DFT results

La$_2$InTe [Cmcm, no. 63], (010)-oriented surface; r2SCAN meta-GGA; work function Φ 3.25 eV
ScTiO [P4/nmm], (001) surface; r2SCAN meta-GGA; work function Φ 1.60 eV
La$_2$SnTe [C2/c, no. 15], (24-1)-oriented surface; r2SCAN+rVV10; work function Φ 3.63 eV
Mg$_2$Ni$_3$P [R-3m, no. 166], (01-12)-oriented surface, NM calculation; r2SCAN+rVV10; work function Φ 3.98 eV
GdPt$_2$Zn$_3$ [P6/mmm, no. 191], (20-21)-oriented surface; r2SCAN meta-GGA; work function Φ 3.88 eV
SrPd$_2$In$_5$ [Immm, no. 71], (110)-oriented surface; r2SCAN meta-GGA; work function Φ 3.30 eV
Ge$_3$Te$_4$ [R-3m, no. 166], (0001)-oriented surface; r2SCAN+D4; work function Φ 4.88 eV
ScHf6N [C2/c], (001) surface; r2SCAN meta-GGA; work function Φ 3.20 eV
Sm$_3$InC [Pm-3m, no. 221], (111)-oriented surface; r2SCAN meta-GGA; work function Φ 3.22 eV
Sm$_2$Ir$_2$Ga [Immm, no. 71], (001)-oriented surface; r2SCAN meta-GGA; work function Φ 2.44 eV
PtGe$_2$ [Pnnm, no. 58], (001)-oriented surface; RPBE; work function Φ 4.46 eV
La$_2$NiSb [Pnma, no. 62], (001)-oriented surface; r2SCAN+rVV10; work function Φ 2.87 eV
C40 TaSi$_2$, (10-12)-oriented surface; r2SCAN meta-GGA; work function Φ 4.87 eV; vs lab value: TaSi2 (P6422): work function 4.75 eV
HfMn$_6$Sn$_6$ [P6/mmm, no. 191], (0001)-oriented surface; RPBE; work function Φ 4.48 eV
MgHf$_3$N$_4$ [C2/m, no. 12], (31-1)-oriented surface; r2SCAN meta-GGA; work function Φ 1.90 eV
Lu$_5$Si$_3$N [P6$_3$/mcm, no. 193], (0001)-oriented surface; r2SCAN meta-GGA; work function Φ 2.88 eV